{"compound": "orthorhombic Ti3NiPd2Ge3", "space_group": "Amm2", "system": "uniaxial [100] strain of +4.5%, laterally clamped", "method": "DFT-PBEsol", "remark": "without LO-TO splitting", "highest phonon wavenumber at q = 0 (without LO–TO splitting) [cm^-1]": 265}
{"compound": "Al2CO", "space_group": "P-4m2", "method": "DFT-PBEsol", "remark": "without LO-TO splitting", "highest phonon wavenumber at q = 0 (without LO–TO splitting) [cm^-1]": 797}
{"compound": "rhombohedral BaPdSi2", "space_group": "R-3m", "method": "PET-OMAD-S (machine-learned potential)", "remark": "without LO-TO splitting", "highest phonon wavenumber at q = 0 (without LO–TO splitting) [cm^-1]": 290}
{"compound": "rhombohedral Sb2Te3", "space_group": "R-3m", "system": "+2.4% shear strain between [1-100] and [11-20]", "method": "r²SCAN+D3(BJ)", "remark": "without LO-TO splitting", "highest phonon wavenumber at q = 0 (without LO–TO splitting) [cm^-1]": 173, "expt.": "unstrained Sb2Te3 (R-3m): highest zone-centre phonon = 166.4 cm⁻¹ (Raman)"}